Simulation summary

With GFN1-xTB (tight binding), we obtain for Ir a volume of 15.3 Å³ per atom. Measurements on Ir (Fm-3m) find a volume of 14.15 Å³/atom (diffraction).
With r²SCAN, we obtain for AgInBr2I2 [P1, No. 1] a volume of 39.6 Å³ per atom.
With r²SCAN, we obtain for the zinc molybdenum nitride ZnMoN2 [P6_3/mmc, No. 194] (+0.75% (10-10) biaxial strain) a volume of 9.9 Å³ per atom.
Calculations on Pt6MgAl [Fm-3m] with r²SCAN yield a volume of 14.9 Å³ per atom.
With r²SCAN, we obtain for the rhodium silver antimonide Rh3Ag2Sb [P-3m1, No. 164] a volume of 15.8 Å³ per atom.
Calculations on the Mg-Ni-Pd-Al compound MgNiPdAl [I4/mmm, No. 139] with HSE06 yield a volume of 14.0 Å³ per atom.
Calculations on BaPdAgSnGe [Imm2, No. 44] with MS-PBEl yield a volume of 23.9 Å³ per atom.
With r²SCAN, we obtain for the lead tin sulfide Pb3SnS4 [C2/m, No. 12] (+1.5% (001) biaxial strain) a volume of 26.6 Å³ per atom.
Calculations on HgCd3STe3 [Amm2, No. 38] with r²SCAN yield a volume of 32.8 Å³ per atom.
Calculations on orthorhombic Cd2SnO4 with r²SCAN yield a volume of 12.7 Å³ per atom. Measurements on it find a volume of 12.51 Å³/atom (diffraction).
With r2SCAN+D3(BJ), we obtain for the tin platinum sulfide SnPtS4 [P-3m1, No. 164] (+3% uniaxial deformation along [1-100]) a volume of 21.0 Å³ per atom.
Calculations on Ge2S3Se [P1, No. 1] with rVV10 (remark: doubtful: it relaxed to a cell whose proportions differ from the given one's by over 8%) yield a volume of 27.0 Å³ per atom.